Simulation summary

Nb1 O8 Ta1 Y2 (C2), neutral V$_{\mathrm{O}}$ (site 3 of 4), relative to the pure elements, supercell of 24 atoms
functional: PBE
formation energy: 6.25 eV

β-Ag$_2$Se, (100) surface plane, 4.5 Å thick
functional: LDA
remark: doubtful: it includes the strain energy of another functional's geometry
surface energy per unit area: 0.57 J m⁻²

ordered Ta$_{0.5}$Nb$_{0.5}$N (Amm2), +3% biaxial strain in the (11-20) plane
functional: r²SCAN
N(E) within ~0.4 eV of E$_F$: 0.160 states/eV per atom

As1 In1, (001) film, thickness of about 14 Å, with substitution of the outermost As by Bi
functional: MS2
E$_{vac}$ − E$_F$: 4.54 eV

Al1 Co2 Cu2 (Imm2), (110) surface plane, 8.3 Å thick
functional: r²SCAN
net magnetization: 0.63 μB/atom

trigonal Te (P3$_1$21), (0001) surface plane, 6.0 Å thick
functional: HSE06
ionization energy: 5.92 eV
experimental value: Te (P3121): ionisation energy 4.9 eV (photoemission threshold)

ordered Ga$_{0.8}$Al$_{0.2}$As (R3m), neutral Ga$_{\mathrm{Al}}$, supercell of 40 atoms
functional: r²SCAN
calculated widest gap in the density of states around E$_F$: 1.081 eV
calculated highest occupied to lowest unoccupied eigenvalue gap: 1.081 eV
experimental value: Ga0.8Al0.2As (alloy, F-43m): band gap 1.76 eV (film, low temperature, -400 mV bias, photocurrent onset)

Ga1 P1, (110) surface plane, 11.6 Å thick
functional: PBE
conduction band minimum below the vacuum level: 4.14 eV
experimental value: electron affinity 3.45 eV (single crystal, (110) face, cleaved surface, approximate preliminary value, photoemission)

15R-ZnS, (11-20) surface plane, 5.8 Å thick
functional: PET-MAD-S 1.6 (machine-learned potential)
surface energy per unit area: 0.57 J m⁻²

TaSiC2 (P3m1), (11-20) surface, 8.0 Å film
functional: r²SCAN
ionization energy: 4.23 eV

beta-brass (CuZn)
functional: PBE+D3
N(E) within ~0.2 eV of E$_F$: 0.244 states/eV per atom
mean magnitude of the group velocity on the Fermi surface: 13.57 10⁵ m/s

O14 Os3 Sn15 (Cm), neutral V$_{\mathrm{O}}$ (site 6 of 10), supercell of 32 atoms
functional: PBEsol
calculated widest gap in the density of states around E$_F$: 1.424 eV
calculated highest occupied to lowest unoccupied eigenvalue gap: 1.424 eV

Mo1 S3 Te1 Zr1 (P3m1), neutral V$_{\mathrm{S}}$ (site 1 of 6), supercell of 36 atoms
functional: LDA
remark: doubtful: the average over energy may be far from the value at the Fermi level itself, and can even change the other way
N(E) within ~0.4 eV of E$_F$: 0.245 states/eV per atom

ordered Sn$_{0.2}$Si$_{0.8}$C (R3m), neutral H$_{\mathrm{i}}$, supercell of 30 atoms
functional: AM05
remark: doubtful
total spin moment per cell: 0.114 μ_B
maximum local spin moment: 0.011 μ_B

Ir7 Sc4 Si6 (Im-3m), neutral V$_{\mathrm{Sc}}$, relative to the pure elements, supercell of 34 atoms
functional: PET-MAD-S 1.6 (machine-learned potential)
formation energy: 4.36 eV

hexagonal CdS, (11-20) surface plane, 6.2 Å thick
functional: PBEsol
ionization energy: 6.08 eV
experimental value: CdS (P63mc): ionisation energy 7.26 eV (photoemission)

bcc Au, (111) surface plane, 3.7 Å thick
functional: PBE+D3
remark: doubtful
E$_{vac}$ − E$_F$: 5.10 eV
experimental value: Au (Fm-3m): work function 5.18 eV ((111) face, Kelvin probe force spectroscopy)

In2 O3 (C2/m), (100) surface plane, 12.9 Å thick
functional: r2SCAN+D3(BJ)
ionization energy: 6.80 eV
experimental value: In2 O3 (Ia-3): ionisation energy 8.15 eV

Sb2Se2Te (R-3m), neutral Te-on-Sb antisite, under +1% of biaxial strain in the (0001) plane (on the ordered crystal's own axes), 35-atom cell, from the pure elements
functional: MACE-MPA-0+D3(BJ) (machine-learned potential)
formation energy: 0.81 eV

Nb2CP (P63/mmc), Mo substituting for Nb, 1 in 16
functional: rev-vdW-DF2
remark: doubtful: it includes the strain energy of another functional's geometry
substitutional energy: 1.29 eV

chalcopyrite CuGaS$_2$
functional: PET-OMat-S (machine-learned potential)
average volume per atom: 19.1 A^3/atom
experimental value: volume 18.75 Å³/atom (diffraction)

rhombohedral Bi2Se3 (R-3m), sheet, 3 layers
functional: PBEsol+D3
ionization energy: 5.61 eV

As1 Bi1 Ni2 P2 (P2$_1$)
functional: PBEsol
mean bond length at the As site for 4-fold coordination: 2.463 angstrom
mean bond length at the Bi site for 4-fold coordination: 2.609 angstrom

ordered Mo$_{0.75}$W$_{0.25}$ (Fm-3m)
functional: RPBE
N(E) within ~0.4 eV of E$_F$: 0.578 states/eV per atom

Pb2ZrTiO6 (P4mm), Al substituting for Pb, 1 in 6
functional: PBE
remark: doubtful: it includes the strain energy of another functional's geometry
substitutional energy: -0.78 eV

Pb2 S6 Ti1 (P-3m1), Ga$_{\mathrm{Pb}}$, 1 of 8 replaced
functional: PBE+D3(BJ)
a: 3.670 angstrom
cell parameter along the c axis: 16.43 angstrom
average nearest-neighbor distance at the 6-coordinate dopant site: 2.486 angstrom
change in average atomic volume: -3.554 %

ordered WS$_{1.25}$Se$_{0.75}$ (P3m1), Cl$_{\mathrm{S}}$ (site 4 of 5), 1 of 15 replaced
functional: LDA
remark: doubtful: it includes the strain energy of another functional's geometry
substitutional energy: 1.42 eV

Ag1 Co1 (P4/nmm), (110) surface plane, 7.7 Å thick
functional: PBEsol
net magnetization: 0.86 μB/atom

anatase-type ZrO$_2$
functional: rigid-ion Morse (force field)
average volume per atom: 14.2 A^3/atom
experimental value: ZrO2 (P21/c): volume 11.74 Å³/atom (diffraction)

Mo1 Ta2 W2 (Cm)
functional: EAM (force field)
average volume per atom: 16.6 A^3/atom

Ti3V2Si3 (P63/mcm)
functional: MS2
N(E) within ~0.4 eV of E$_F$: 0.627 states/eV per atom

orthorhombic tridymite (SiO$_2$) (C222$_1$), (110) surface plane, 13.2 Å thick
functional: HSE06@PBE
conduction band minimum below the vacuum level: 4.42 eV
experimental value: SiO2 (phase not stated): electron affinity 0.9 eV